DFT results

| compound | space group | case | experiment | method | remark | calculated smallest direct gap [eV] |
|---|---|---|---|---|---|---|
| β-moly disilicide | P6_222 | - | - | TPSS | doubtful: the gap is so narrow that the bands may be crossed or inverted | 0.588 |
| La8N4S3Se3 | Pm | -2.25% biaxial strain in the (001) plane | - | HSE06@PBE | - | 2.374 |
| Sb2AsPO10 | C2 | [001] axis strained uniaxially by -1.5% | - | HSE06@PBE | - | 3.971 |
| galena (lead sulphide) | Fm-3m | R3m symmetry prior to optimization | smallest direct gap = 0.41 eV (rocksalt, 300 K) | PBE | - | 0.472 |
| barium lanthanum niobium oxide (Ba2LaNbO6) | C2/m | ε_biax = -1.6% in the (010) plane | - | HSE03 | - | 4.471 |
| aluminium tantalate (AlTaO4) | Cmmm | ε_biax = +1% in the (100) plane | - | HSE06@PBE | - | 3.805 |
| cinnabar cadmium(II) telluride | P3_221 | keeping the HgTe lattice | unstrained CdTe (β, F-43m): band gap = 1.44 eV (300 K) | PBE+D3(BJ) | - | 0.283 |
| molybdic oxide (MoO3) | Cmcm | -2.4% equibiaxial strain in (010), other strain components zero | MoO3 (orthorhombic alpha-MoO3, Pnma): smallest direct gap = 3.2 eV (nanostructure, diffuse reflectance spectroscopy) | GLLB-SC | - | 2.017 |
| cubic tripotassium antimonide | Fm-3m | at p = 1.5 GPa | K3Sb (cubic, Fm-3m): band gap = 1.4 eV (p-type photocathode) | GW (G₀W₀@PBE) | - | 2.080 |
| gallium(III) phosphide (GaP) | - | - | smallest direct gap = 2.78 eV (298 K, at zone centre) | HSE06@PBE | - | 2.429 |
| ordered In0.5Ga0.5P | Pmn2_1 | - | In0.5Ga0.5P (alloy, F-43m): band gap = 1.9 eV (298 K, direct, random alloy (disordered Ga/In)) | LDA | - | 0.876 |
| InAl3N4 | P3m1 | - | - | GW (G₀W₀@PBEsol) | - | 2.599 |